Crystal & Space group & System & Theory & Computed minimum direct band gap [eV] & measured \\
\hline
AlPO4 & P21 & -2.4% biaxial strain in the (001) plane & HISS & 8.449 & - \\
trigonal PtRbO$_{6}$I & P312 & -1.6% biaxial strain in the (11-20) plane & DFT-HSE06 & 3.884 & - \\
monoclinic SiO$_{2}$ & C2 & -0.75% uniaxial strain along [100] & DFT-HSE06 & 7.546 & unstrained SiO2 (P42/mnm): optical gap = 8.75 eV (single crystal, 290 K, optical absorption threshold) \\
monoclinic AlGa$_{4}$As$_{3}$N$_{2}$ & C2 & at 12 GPa & DFT-HSE06 & 1.639 & - \\
tetragonal Al$_{4}$NP$_{2}$As & P-4m2 & on the lattice of Ga4NP2As & LAK & 1.551 & - \\
trigonal SrLi$_{2}$S$_{2}$ & P-3m1 & on the lattice of Li2SrSe2 & WC & 3.208 & - \\
trigonal La$_{2}$H$_{2}$ClI$_{3}$ & P3m1 & on the lattice of Y2H2ClI3 & LDA (VWN) & 2.631 & - \\
monoclinic Sc$_{2}$HgSe$_{2}$Te$_{2}$ & C2 & - & DFT-HSE06 & 2.071 & - \\
tetragonal TiSi$_{3}$C$_{4}$ & P-4m2 & - & GW (G0W0 from PBE) & 1.928 & - \\
hexagonal MoN$_{2}$ & P6$_{3}$/mmc & at 5 GPa & GLLB-SC & 1.748 & - \\
trigonal GaBaAs & P3m1 & on the lattice of BaGaSb & HSE12s & 1.073 & - \\
NaBiTi2O6 & Imm2 & - & DFT-r2SCAN & 2.932 & NaBiTi2O6 (alloy, R3c): band gap = 3.26 eV (diffuse reflectance) \\
tetragonal ordered Si$_{0.5}$Ge$_{0.5}$O$_{2}$ & I4$_{1}$/a & - & HSE06+D3(BJ) & 5.842 & - \\
trigonal GaB$_{2}$NAs$_{2}$ & P3m1 & at 6 GPa & DFT-HSE06 & 1.019 & - \\
rhombohedral ordered Sn$_{0.5}$GeSi$_{1.5}$N$_{4}$ & R-3m & - & DFT-r2SCAN & 2.520 & - \\
monoclinic TlKRb$_{2}$I$_{4}$ & P2/m & +2.4% uniaxial strain along [100], other dimensions held & LDA (VWN) & 3.278 & - \\